First-principles data

compound, space group, case, measured, method, remark, result
Ba2Pd4PBi3, P4mm, -, -, vdW-DF-cx, -, "near-Fermi-level density of states (DOS, window half-width ≈ 0.2 eV) 0.554 states/eV per atom"
R8 germanium, -, -, -, rSCAN, -, calculated Eg 0.00 eV
NbFeCaBaO6, F-43m, at the lattice parameters of SrCaFeNbO6, -, PBE, doubtful, "near-Fermi-level density of states (DOS, window half-width ≈ 0.2 eV) 0.178 states/eV per atom; degree of spin polarisation around EF 7.53 %; maximum local spin moment 3.712 Bohr magnetons"
zirconium silicon telluride (ZrSiTe), P4/nmm, (100) plane strained biaxially by -0.5%, "unstrained ZrSiTe (P4/nmm): a = 3.7, c = 9.51 Å; unstrained ZrSiTe (tetragonal, P4/nmm): density 6.309 g/cm³ (X-ray density from lattice parameters)", PBE+D3(BJ), -, c 8.872 Å; mass density 6.711 g/cm^3; ⟨dNN⟩ 2.769 Å; min. Zr–1NN distance 2.792 Å; maximum first-shell Zr–neighbour separation r_max 2.891 Å; ε⊥ (normal to the (100) plane) 0.306 %
boron phosphide (BP), P-6m2, -, BP (F-43m): volume 11.77 Å³/atom (diffraction), LDA, -, V/N 15.4 Å³/atom
Mo2Cr2BaO11, R-3m, -, -, PBE+U, -, heat of formation -2.12 eV atom⁻¹
silica (SiO2), P1, "(001) in-plane biaxial strain of +2%, no out-of-plane cell relaxation", "unstrained SiO2 (P42/mnm): optical gap 8.75 eV (single crystal, 290 K, optical absorption threshold)", PBEsol, -, calculated minimum direct band gap 5.573 eV
WGeSi, Cmcm, -, -, LDA, -, calculated Eg 0.00 eV
ZrHf3O8, P-4m2, -, -, PET-OMAD-S (machine-learned potential), -, V/N 10.9 Å³/atom
MgTe3, P-421m, -2% biaxial strain in the (001) plane, -, PBEsol, -, V/N 32.1 Å³/atom
LaCuTa2O7, I-4m2, -, -, PBE, doubtful, "near-Fermi-level density of states (DOS, window half-width ≈ 0.4 eV) 0.144 states/eV per atom"
YInAl2N4, Pmmm, at 2.5 GPa, -, PBEsol, -, V/N 11.2 Å³/atom